{"compound": "C49 titanium disilicide", "method": "r²SCAN", "bulk modulus B [GPa]": 135, "measured": "TiSi2 (Fddd): bulk modulus = 148.9 GPa (single crystal, Hill average of Nakamura's measured elastic constants)"}